DFT results

[PBEsol] IrPtSi2 (Pmn21), -0.75% uniaxial strain along [010]: mean atomic volume = 14.4 A^3/atom
[PBE] orthorhombic Pb4S3Se (Pmmm, orthorhombic): mean atomic volume = 27.7 A^3/atom
[MACE-MPA-0 (machine-learned potential)] rhombohedral ZnCdSn2O6 (R3, rhombohedral): mean atomic volume = 12.7 A^3/atom
[PBEsol] modified-fluorite ruthenia, pressurized to 6 GPa: mean atomic volume = 9.2 A^3/atom; vs experiment: RuO2 (P42/mnm) at ambient pressure: volume 10.45 Å³/atom (diffraction)
[PBE] trigonal GaAlN2 (P3m1, trigonal), ε_biax = +1.5% in the (11-20) plane: mean atomic volume = 11.4 A^3/atom
[r2SCAN] ZrO2 (Pca21), -1.2% uniaxial strain along [100]: mean atomic volume = 11.3 A^3/atom; vs experiment: unstrained ZrO2 (Pca21): volume 11.28 Å³/atom (diffraction)
[PBEsol] rhombohedral AgMn4O8 (R-3m, rhombohedral): mean atomic volume = 12.1 A^3/atom
[SevenNet-0 (machine-learned potential)] orthorhombic TaNBr (Cmmm, orthorhombic): mean atomic volume = 17.1 A^3/atom
[MACE-MPA-0 (machine-learned potential)] tetragonal V4TaC5 (I4/mmm, tetragonal): mean atomic volume = 9.5 A^3/atom
[SevenNet-0 (machine-learned potential)] tetragonal Cs2LiAsBr6 (P4/mmm, tetragonal): mean atomic volume = 34.6 A^3/atom
[PET-OMat-S (machine-learned potential)] tetragonal Hf4ZrC5 (I4/mmm, tetragonal), ε_biax = +1.5% in the (001) plane: mean atomic volume = 12.9 A^3/atom
[PET-OMat-S (machine-learned potential)] monoclinic CdCu3O4 (Pm, monoclinic), pressurized to 15 GPa: mean atomic volume = 10.3 A^3/atom